Simulation summary

## GeSi₁₁ (No. 21), Bi_Ge center, 1 in every 4 substituted
GFN1-xTB (tight binding) results
calculated maximum bandgap in the neighbourhood of the Fermi energy: 0.331 eV
calculated occupied-unoccupied gap: 0.000 eV

## Sn₃Si₅Ge₈ (No. 82)
LDA results
calculated maximum bandgap in the neighbourhood of the Fermi energy: 0.343 eV
calculated occupied-unoccupied gap: 0.343 eV

## Lu3TaO7 (C2221)
DD-RSH-CAM results
calculated maximum bandgap in the neighbourhood of the Fermi energy: 6.556 eV
calculated occupied-unoccupied gap: 6.556 eV

## beta-silver mercury iodide, Vac_Hg⁰ center, calculated in a cell of 35 atoms
HSE results
calculated maximum bandgap in the neighbourhood of the Fermi energy: 2.020 eV
measured: Ag2HgI4 (I-4): band gap 2.45 eV (nanostructure, diffuse reflectance)

## LaAlGeO₅ (No. 15), Vac_Ge⁰ center, calculated in a cell of 48 atoms
HSE results
calculated maximum bandgap in the neighbourhood of the Fermi energy: 5.605 eV
calculated occupied-unoccupied gap: 5.605 eV

## calcium tungsten oxide (No. 13), Vac_W⁰ center, calculated in a cell of 24 atoms
DD-r²SCANH results
calculated maximum bandgap in the neighbourhood of the Fermi energy: 5.421 eV
calculated occupied-unoccupied gap: 5.421 eV

## TlBi₂Cl₇ (No. 2)
HSE results
calculated maximum bandgap in the neighbourhood of the Fermi energy: 3.956 eV
calculated occupied-unoccupied gap: 3.956 eV

## Cd₈SSe₇ (No. 156), Vac_Cd⁰ center (site 6 of 8), calculated in a cell of 48 atoms
r²SCAN results
remark: doubtful: the moment doesn't fit the electron count, so bands are partly filled on this k-mesh
calculated maximum bandgap in the neighbourhood of the Fermi energy: 0.909 eV
calculated occupied-unoccupied gap: 0.000 eV

## YAlCO (No. 186), As_C center, 1 in every 8 substituted
HSE results
calculated maximum bandgap in the neighbourhood of the Fermi energy: 1.645 eV
calculated occupied-unoccupied gap: 0.000 eV

## CaMgP₂Se₆, Mg_P⁰ center in a sheet, calculated in a cell of 30 atoms
HSE results
calculated maximum bandgap in the neighbourhood of the Fermi energy: 1.833 eV
maximum spin magnetic moment on a single atom: 0.368 Bohr magnetons

## Mg2PN3 (Cmc21)
r²SCAN0 results
calculated maximum bandgap in the neighbourhood of the Fermi energy: 6.291 eV
calculated occupied-unoccupied gap: 6.291 eV
measured: band gap 5.0 eV (powder, diffuse reflectance)

## BaSn₂O₃ (No. 15)
HISS results
calculated maximum bandgap in the neighbourhood of the Fermi energy: 1.934 eV
calculated occupied-unoccupied gap: 1.934 eV